Al2B5N6P (space group R3m), under biaxial strain of +3% in the (0001) plane by HSE06 → calculated band gap 0.88 eV
NiCu (space group Pm-3m) by mBEEF → volume 11.0 Å³ per atom
Mg2BeZnS4 (space group R3m) by r2SCAN → lowest optical phonon at the zone centre (negative if imaginary) 31.81 cm⁻¹, mean lattice thermal conductivity at 300 K 8.668 W/(m K), lattice thermal conductivity across the c axis at 300 K 10.48 W/(m K), mean lattice thermal conductivity at 300 K with a single isotope of each element 8.947 W/(m K)
β-cristobalite SiO2 (space group I-42d), +2% uniaxial strain along [110] by BKS (force field) (remark: doubtful) → volume 17.0 Å³ per atom [observed: unstrained SiO2 (P3121): volume = 12.56 Å³/atom (diffraction)]